DFT results

crystal; space group; case; measured; method; remark; result
In₂Bi; P6/mmm, no. 191; -; -; DFT (r2SCAN); -; mean Fermi velocity 10.35 10⁵ m/s
PdPt₅GeSi₅; Pm, no. 6; -; -; MACE-MPA-0 (machine-learned potential); -; energy of formation -0.55 eV per atom
BCT-zinc(II) oxide; -; uniaxially strained by -2.25% along [100], zero transverse strain; -; PET-OMat-S (machine-learned potential); -; "energy relative to the unstrained cell 2.937 meV/atom; uniaxial stress, positive in tension -3.169 GPa"
YRuBi; F4̄3m, no. 216; -; -; vdW-DF2; -; energy of formation -0.28 eV per atom
HfSSe; R3m, no. 160; [11̄00] axis strained uniaxially by +1.2%; -; PET-OMat-S+D3(BJ) (machine-learned potential); -; "energy relative to the unstrained cell 0.945 meV/atom; uniaxial stress, positive in tension 1.215 GPa"
GeSi₂N₄; P2₁/m, no. 11; [010], [100] shear strain component = +4.5%; -; GFN1-xTB (tight binding); -; "hole mass (harmonic mean over directions) 2.074 m_e; energy relative to the unstrained cell 4.365 meV/atom; shear stress 2.629 GPa"
γ-TaNO; -; -; a = 12.931, b = 3.874, c = 6.698 Å (powder X-ray diffraction, on the paper's own axes); DFT-PBEsol; -; "lattice constant a 13.06 Å; lattice constant b 3.866 Å; lattice constant c 6.698 Å; density 8.697 g/cm³; mean distance to the nearest neighbour 1.947 Å; β of the conventional cell 107.6 °"
AuGaTe2; R3m; -; -; PW91; -; volume 31.7 Å³ per atom
Sc₃InN₄; Pm3̄m, no. 221; -; -; hybrid DFT (HSE06); -; theoretical band gap 1.33 eV
Cs₂RbI₃; I4/mmm, no. 139; uniaxially strained by +3% along [001], zero transverse strain; -; MACE-MPA-0+D3(BJ) (machine-learned potential); without LO-TO splitting; top optical phonon 80 cm⁻¹
Ga₂PSb; P4̄m2, no. 115; cell parameters taken from In₂PSb; -; DFT-PBEsol; doubtful; "shear modulus (Hill average) 26.20 GPa; Young's modulus (Hill average) 49.90 GPa; elastic constant C11 53.29 GPa; elastic constant C12 -2.79 GPa; elastic constant C13 -2.04 GPa; elastic constant C33 44.33 GPa"
Na₄Cl₃Br; I4/mmm, no. 139; under biaxial strain of -0.75% in the (100) plane; -; HSE06@PBE; -; theoretical band gap 5.96 eV
TaMoSe2Te2; P3m1; -1.2% biaxial strain in the (0001) plane; -; rev-vdW-DF2; -; "lattice constant a 3.448 Å; lattice constant c 13.57 Å; density 8.202 g/cm³; mean distance to the nearest neighbour 2.633 Å; shortest distance from Te to its first shell of neighbours 2.728 Å; longest distance from Te to its first shell of neighbours 2.788 Å"
W₂S₃Se; P3m1, no. 156; -; -; DFT-PBE; doubtful: it includes the strain energy of another functional's geometry; energy of formation -0.78 eV per atom
MoPt2Si3; Pmc21; -; volume 14.57 Å³/atom (293 K, diffraction); DFT-PBEsol; -; volume 14.5 Å³ per atom
In₂Ga₃P₄As; Imm2, no. 44; under biaxial strain of -1.6% in the (010) plane; -; revPBE; -; hole mass (harmonic mean over directions) 0.173 m_e